Within DFT-r2SCAN, Al2SSe2 in Cc (+1% uniaxial strain along [001], other dimensions held) is found to have a m_e* of 0.28 mₑ.
Within DFT-PBEsol, Y2FeC2 in #12 (FM state) is found to have an enthalpy of formation of -0.35 eV/atom.
CaMn2O3 in #65 (in the unit cell of CaCu2O3) was studied in r²SCAN+rVV10, where its net magnetic moment μ equals 1.21 μB/atom.
BaB2O3F2 in P31m (on the lattice of PbB2O3F2) was studied in DFT-HSE06, where its theoretical bandgap equals 9.70 eV.
PdPt2PTe in #11 was studied in DFT-r2SCAN, where its average of the 7 shortest interatomic distances from the P site equals 2.534 angstrom.
Within rev-vdW-DF2, SnY4S7 in P-3m1 is found to have a m_e* of 0.43 mₑ.
Experimentally, Li3Tl (Fm-3m) has a = 6.671 Å (diffraction). Li3Tl in #225 was studied in DFT-PBEsol, where its lattice constant a equals 6.577 angstrom, its calculated density equals 5.257 g/cm³ and its avg. NN distance r_NN equals 2.848 angstrom.
Within DFT-HSE06, Ni3CuSn3 in #8 is found to have a V/N of 16.4 A^3/atom.
Within DFT-r2SCAN, Ca4Ni4AlCd in #47 is found to have a theoretical bandgap of 0.00 eV.
Within vdW-DF3-opt1, ordered Ge0.5Si2Sn0.5C2 in #8 (remark: doubtful: it includes the strain energy of another functional's geometry) is found to have an enthalpy of formation of 0.19 eV/atom.
Within DFT-PBEsol, CaZn2O3 in #71 (at 20 gigapascals) is found to have a V/N of 10.2 A^3/atom.
NaH3NBr in #4 was studied in MACE-MPA-0+D3(BJ) (machine-learned potential), where its V/N equals 15.8 A^3/atom.
Within DFT-PBEsol, In5GaAs6 in #156 is found to have an enthalpy of formation of -0.19 eV/atom.
LiCa2RuO6 in #87 was studied in PET-OMat-S (machine-learned potential), where its V/N equals 11.3 A^3/atom.
Within PET-OMAD-S (machine-learned potential), K4HClBr2 in P2/m is found to have a frequency of the lowest Γ-point optical mode (negative values denote imaginary frequencies) of 42.34 cm-1.
Within WC, CrC in Fm-3m (-1% biaxial strain in the (001) plane) is found to have a theoretical bandgap of 0.00 eV.
Within rev-vdW-DF2, CuSnZn2O4 in #44 is found to have a lattice constant a of 5.542 angstrom, a b-axis length of 5.545 angstrom, a cell parameter along the c axis of 8.225 angstrom, a calculated density of 4.954 g/cm³, an avg. NN distance r_NN of 2.010 angstrom and a minimum first-shell distance around O of 1.963 angstrom.
Sr2LaTaO6 in R-3 was studied in DFT-PBEsol, where its bulk modulus B equals 128 GPa.
Within PET-OMAD-S+D3(BJ) (machine-learned potential), C10H10Cl2HgN6O2 in P-1 (at 6 GPa) (remark: without LO-TO splitting) is found to have a maximum zone-center phonon frequency (no LO-TO splitting) of 3269 cm-1.
Within DFT-HSE06, Cd6SSeTe4 in #8 is found to have a theoretical bandgap of 1.61 eV.
Within rev-vdW-DF2+U+SOC, LaCo2Ge2 in #139 is found to have a density of electronic states g(E) within roughly 0.2 eV on either side of the Fermi level of 0.887 states/eV per atom.
TaW3Si8 in #12 was studied in PET-OMAD-S (machine-learned potential), where its V/N equals 13.6 A^3/atom.
Within WC, Ba3Al3CdAu4 in #8 (remark: doubtful: it includes the strain energy of another functional's geometry) is found to have an enthalpy of formation of -0.61 eV/atom.
SrMg2P2O8 in #147 was studied in MACE-MPA-0 (machine-learned potential), where its bulk modulus B equals 71 GPa.
CsGeO6I in #149 was studied in AM05, where its V/N equals 17.5 A^3/atom.
Within rVV10, C10H6Al2F4N4 in #12 is found to have an enthalpy of formation of -0.64 eV/atom.
Within DFT-HSE06, TiTa2NiSi4 in #25 (at 1.5 gigapascals) is found to have a V/N of 14.3 A^3/atom.
When Ga2O3 (C2/m) is measured, the formation enthalpy is -1089 kJ/mol, or -2.258 eV/atom (298 K, Kubaschewski thermochemical tables). CaIrO3-type Ga2O3 in Cmcm was studied in DFT-r2SCAN, where its enthalpy of formation equals -1.83 eV/atom.
Within revPBE0, MgPb3S3Se in R3m is found to have a lowest photon energy hν with α ≥ 10 μm⁻¹ of 2.991 eV, a power reflection coefficient at 589 nm of 31.74 %, a 589 nm refractive index of 3.580, an optical extinction coefficient at a wavelength of 589 nm of 0.061, a 193 nm refractive index of 1.214 and an optical extinction coefficient at a wavelength of 193 nm of 2.039.
ordered Mg0.5Cd0.25Hg0.25Te in #82 (biaxial ε_∥ = -1.5%, (001) plane) was studied in WC, where its harmonic average of the effective mass of holes over crystal directions equals 0.253 mₑ.
Within DD-RSH-CAM, SO3 in #14 is found to have a theoretical bandgap of 10.69 eV.
Within DFT (LDA), C8H18N2Te4 in #12 is found to have a harmonic average of the effective mass of holes over crystal directions of 1.076 mₑ.